| Compound | Space group | Case | lab value | Method | Remark | Result |
|---|---|---|---|---|---|---|
| alpha-LiBO₂ | - | neutral boron vacancy, simulation box of 32 atoms | undoped LiBO2 (P21/c): optical gap = 7.56 eV (vacuum-UV transmission cutoff) | PBE | - | calculated widest gap in the density of states around EF 3.132 eV; calculated energy separation between the highest filled and lowest empty states 1.118 eV |
| Si2N2O | Cmc21 | (010) surface, 5.5 Å film | - | PBEsol | doubtful: it includes the strain energy of another functional's geometry | surface formation energy 2.18 J m-2 |
| ordered Sn₀.₇₅Ge₀.₂₅Te₀.₇₅S₀.₂₅Se | - | nanosheet | - | r²SCAN | doubtful | density of states within about 0.4 eV of the Fermi energy 0.319 states/eV per atom |
| Mg4ZnO5 | I4/mmm | (110) surface, 4.2 Å film | - | PBEsol | - | electron affinity 2.46 eV |
| LiCaMg₂ | P4/mmm | - | - | PBE | - | elastic stiffness c33 40.20 GPa; elastic stiffness c44 23.59 GPa; Poisson's ratio (Voigt–Reuss–Hill average) 0.223; longitudinal wave velocity of the polycrystalline aggregate 5.579 km/s; shear sound speed (polycrystalline) 3.329 km/s; Debye temperature ΘD from the average sound velocity 371.1 K |
| InGaSb2 | P3m1 | (11-20) surface, 8.9 Å film | bulk Ga0.5In0.5Sb (alloy, F-43m): band gap = 0.43 eV | HSE06 | - | calculated E_gap 1.48 eV |
| berndtite (SnS₂) | P3̄m1 | nanosheet, 4-layer | - | PBE+D3(BJ) | - | mean distance to the closest neighbouring atom 2.583 Å; vertical distance between the top and bottom atoms 20.41 Å; mean layer spacing 5.814 Å |
| Fe₄Co | C2/c | - | - | PBEsol | - | average volume per atom 9.8 Å³/atom |